Calculated properties

Formula & Symmetry & Case & Functional & Remark & Result & expt. \\
\hline
Rh3Co7 & #156 & (0001) biaxial strain, ε∥ = +2%, ε⊥ = 0 & LDA & - & magnetic moment per atom 1.22 μ_B/atom & - \\
WMo3S6Se2 & #8 & biaxially strained by +4.5% in the (100) plane & GLLB-SC & - & calculated electronic band gap 0.34 eV & - \\
SiC & P-6m2 & - & PBEsol & - & ΔHf -0.09 eV/atom & SiC (β, cubic, F-43m): formation enthalpy -65.3 kJ/mol, or -0.338 eV/atom (298 K) \\
Si5C3Ge2 & #119 & (001) biaxial strain, ε∥ = +3%, ε⊥ = 0 & r2SCAN & - & calculated electronic band gap 0.00 eV & - \\
GeSi5N8 & I-4 & -1% biaxial strain in the (110) plane & HSE06@PBE & - & calculated min. direct gap 5.408 eV & - \\
α-gallium oxide & #167 & uniaxial strain ∥ [0001]: +2% & LDA & - & volume 9.7 Å^3/atom & unstrained Ga2O3 (C2/m): volume 10.44 Å³/atom (273 K, diffraction) \\
BaSrHfZrO6 & #216 & biaxially strained by -2% in the (001) plane & r2SCAN & - & volume 13.9 Å^3/atom & - \\
mercury & #191 & uniaxial strain ∥ [0001]: +0.8% & PBE+D3 & - & avg. Fermi velocity vF 10.10 10⁵ m/s & - \\
HfTa4C5 & R-3m & - & r2SCAN & doubtful: it includes the strain energy of another functional's geometry & ΔHf -0.84 eV/atom & - \\
ordered Zr0.5Ti0.5Se2 & - & atomically thin sheet, biaxially strained in plane by -0.8% & PBE & - & total energy per atom referenced to zero strain 1.138 meV per atom; mean in-plane stress (σxx + σyy)/2 (negative in compression) -0.623 N/m & - \\
Ba2Ni7F18 & #2 & - & r2SCAN & - & magnetic moment per atom 0.07 μ_B/atom & - \\
W4BTe & #119 & - & PBE & - & DOS near EF (about ±0.2 eV) 1.066 states/eV per atom & - \\